Calculated properties

La₂GeI₂ (space group R3̄m) by DFT-LDA -> calculated band-gap energy 0.30 eV
CoIrGeSi3 (space group Cm) by HSE06 hybrid DFT -> electronic density of states near the Fermi level (within about 0.4 eV) 0.253 states/eV per atom
Zr₅C₃N₂ (space group C2/m), Ti_Zr center (site 3 of 3), 1 of 15 replaced by HSE06 hybrid DFT -> electronic density of states near the Fermi level (within about 0.4 eV) 0.194 states/eV per atom
Tl₂MnBr₆ (space group Fm3̄m) by DFT-LDA -> electron effective mass m* 0.37 m_0
NiAs-type MgTe by HSE06 hybrid DFT -> unit-cell edge length a 4.199 Å, cell parameter along the c axis 6.835 Å
EuRu₂P₂ (space group I4/mmm), Vac_Eu⁰ center, supercell size: 25 atoms, reference: pure elements by PET-OMat-S (machine-learned potential) -> energy of formation 3.15 eV
Hf₅MoSi₄ (space group P4/m), Moᵢ⁰ center, supercell size: 30 atoms, reference: pure elements by optB88-vdW (remark: doubtful: it includes the strain energy of another functional's geometry) -> energy of formation 4.44 eV
BaSrVO₄ (space group Cmcm) by DFT (PBEsol) -> V/N 13.7 Å³ per atom
Ti6Ge2Si (space group P31m), neutral Si vacancy, 54-atom cell by HSE06 hybrid DFT -> electronic density of states near the Fermi level (within about 0.4 eV) 0.462 states/eV per atom
Sr₂ZrTaO₆ (space group P1̄) by HISS -> electronic density of states near the Fermi level (within about 0.4 eV) 0.200 states/eV per atom
Ti₁₀Ge₃Si₃ (space group P6̄2m), Vac_Ge⁰ center, supercell size: 32 atoms, reference: pure elements by r2SCAN meta-GGA -> energy of formation 4.08 eV
Mo₂CrIr₅ (space group Amm2), Cᵢ⁰ center, calculated in a cell of 32 atoms by MS0 -> electronic density of states near the Fermi level (within about 0.4 eV) 0.620 states/eV per atom
ZrTa2Ir9 (space group P4/mmm), neutral Ir vacancy (site 4 of 4), 24-atom cell by DFT (PBEsol) -> electronic density of states near the Fermi level (within about 0.4 eV) 0.605 states/eV per atom
Ta₂NbW₄ (space group Cm), W_Ta⁰ center (14-fold site), supercell size: 28 atoms, reference: pure elements by r2SCAN meta-GGA -> energy of formation -0.17 eV
Hf₂Mo₂C₃Si (space group P3m1), P_C center (site 1 of 6), x_P = 16.7% by HSE06 hybrid DFT -> electronic density of states near the Fermi level (within about 0.4 eV) 0.352 states/eV per atom
SrTlO2Br (space group P21/m), (010) surface, 8.7 Å film by HSE06 hybrid DFT -> surface energy per unit area 0.35 J/m2
B₂AsP (space group P4̄m2), Vac_As⁰ center, calculated in a cell of 32 atoms by r2SCAN+rVV10 -> total spin magnetic moment of the cell 1 Bohr magnetons, maximum local spin moment 0.108 Bohr magnetons
(112̄0)-oriented BaVF₆ surface (space group R3̄), 3.7 Å thick film by r2SCAN meta-GGA -> average nearest-neighbour interatomic distance 1.949 Å, film thickness measured between the outermost atomic centers 2.501 Å, minimum interatomic distance 1.823 Å
(100)-oriented Hf₂Zr₃C₅ surface (space group C2/m), 14.2 Å thick film by r2SCAN meta-GGA -> surface energy per unit area 3.93 J/m2
InGa₂N₂As (space group P3m1) by DFT (PBEsol) -> lowest zone-center optical phonon frequency (negative if imaginary) 56.54 cm⁻¹
CoCu2 (space group P2/m), (001) surface, 12.3 Å film by HSEsol -> total magnetic moment per atom 0.65 μB per atom
Sr₂PdAg₃Zn₄ (space group P4̄m2), Hg_Zn center (site 1 of 3), x_Hg = 25% by TM -> electronic density of states near the Fermi level (within about 0.4 eV) 0.474 states/eV per atom
Hf₄RhAu (space group P4/mmm) by rev-vdW-DF2 -> electronic density of states near the Fermi level (within about 0.4 eV) 0.608 states/eV per atom
Mg₂GeO₄ (space group Fddd) by r2SCAN meta-GGA -> V/N 11.1 Å³ per atom [expt.: Mg2GeO4 (Fd-3m): volume = 10.01 Å³/atom (diffraction)]